HSE06 gives Ba2LaTaO6 in R-3 a calculated lowest direct bandgap of 5.343 eV.
PBE0 predicts that stishovite (silica) has a calculated lowest direct bandgap of 7.866 eV. In experiments on SiO2 (P42/mnm), the optical gap is 8.75 eV (single crystal, 290 K, optical absorption threshold).
RPBE predicts that YIn2Al2N5 in #8 (+1% axial strain in the [010] direction) has a calculated lowest direct bandgap of 1.528 eV.
HSE06@PBE predicts that Zn2STe in R3m has a calculated lowest direct bandgap of 1.136 eV.
PBE predicts that ordered Pb2ZnSe0.5Te2.5 in #6 has a calculated lowest direct bandgap of 0.946 eV.
r2SCAN+D3(BJ) gives ordered In0.5Ga0.5S0.25Se0.75 in #156 (under biaxial strain of -1.5% in the (0001) plane) a calculated lowest direct bandgap of 1.156 eV.
HSE06@PBE gives ordered In0.125Al0.875N in #156 a calculated lowest direct bandgap of 2.596 eV.
WC predicts that lithium niobate in #15 has a calculated lowest direct bandgap of 3.586 eV. As measured, LiNbO3 (R3c) has a smallest direct gap of 4.0 eV (single crystal, 298 K, direct transition).
GW (G0W0@PBE) gives tausonite (STO) (remark: doubtful: the step to a band edge, which was taken from another method's bands, may not hold here) a calculated lowest direct bandgap of 3.566 eV. Experimentally, SrTiO3 (Pm-3m) has a smallest direct gap of 3.75 eV (cubic perovskite, Γ-Γ).
HSE06@PBE predicts that layered lithium niobite (under biaxial strain of -1% in the (0001) plane) has a calculated lowest direct bandgap of 2.456 eV.
HSE06@PBE predicts that sinoite (disilicon dinitride oxide) (under biaxial strain of +2.4% in the (010) plane) has a calculated lowest direct bandgap of 6.058 eV.
r2SCAN gives ordered Ge0.5Si2.5N4 in #6 (biaxially strained by -3.6% in the (100) plane, cell otherwise fixed) a calculated lowest direct bandgap of 5.362 eV.
PBEsol gives an isolated sheet of ordered AlSe0.5S0.5 a calculated lowest direct bandgap of 2.616 eV.
r2SCAN+D3(BJ) predicts that tetragonal bismuth oxide bromide in #129 has a calculated lowest direct bandgap of 2.737 eV. Experiment gives it a smallest direct gap of 3.0 eV (293 K, optical absorption).
GW (G0W0@PBE) predicts that zinc-blende ZnS in F-43m (+2.4% uniaxial strain along [111]) has a calculated lowest direct bandgap of 3.199 eV. In experiments on unstrained ZnS (zinc blende, F-43m), the band gap is 3.7 eV.
HSE06@PBE gives LaInSeTe in R3m a calculated lowest direct bandgap of 1.868 eV.
PBEsol gives tantala in #25 a calculated lowest direct bandgap of 2.581 eV. Measurements on Ta2O5 (Amm2) find a band gap of 4.0 eV (powder, diffuse reflectance).
PBEsol0 gives WMoSTe3 in P3m1 a calculated lowest direct bandgap of 1.444 eV.
HSEsol gives a sheet of Sb2Te3 (-3% biaxial strain in its plane) a calculated lowest direct bandgap of 1.255 eV.
PBE gives scandia in #167 a calculated lowest direct bandgap of 4.218 eV. In the lab, Sc2O3 (bixbyite, Ia-3) shows a band gap of 6.3 eV.
HSE06@PBE predicts that spinel cadmium indate in #227 (in the unit cell of ZnIn2O4) has a calculated lowest direct bandgap of 2.748 eV.
HSE06@PBE predicts that Zn3SSe2 in #156 (-0.5% axial strain in the [1-100] direction) has a calculated lowest direct bandgap of 2.470 eV.
revPBE+D3 predicts that RbLuSe2 in #166 (shear strain of +2.25% between the [11-20] and [1-100] directions) has a calculated lowest direct bandgap of 2.721 eV.
RPBE predicts that β-tin nitride in #176 (input structure in space group P63/m) has a calculated lowest direct bandgap of 0.198 eV. Experiment gives Sn3N4 (γ, spinel, Fd-3m) a band gap of 1.55 eV.
HSE06@PBE gives ZnPb3O4 in #99 (+0.5% axial strain in the [100] direction) a calculated lowest direct bandgap of 2.786 eV.
PBE0@PBE gives W2S3Se in Cm a calculated lowest direct bandgap of 2.679 eV.
PBEsol predicts that Pb2TiSnO6 in #25 has a calculated lowest direct bandgap of 2.143 eV.
PBE+D3(BJ) gives β-silicon nitride (starting from the P63 structure) a calculated lowest direct bandgap of 4.352 eV. When Si3N4 (Fd-3m) is measured, the band gap is 5.05 eV.
HSE06@PBE gives SnGe2Te3 in #139 a calculated lowest direct bandgap of 0.379 eV.
HSE06@PBE predicts that a sheet of HfNBr has a calculated lowest direct bandgap of 3.319 eV.
HSE06@PBE gives an isolated sheet of lead(II) sulfide a calculated lowest direct bandgap of 2.096 eV.
HSE06@PBE gives La2LuAlO6 in C2/m (-1.6% uniaxial strain along [001]) a calculated lowest direct bandgap of 6.245 eV.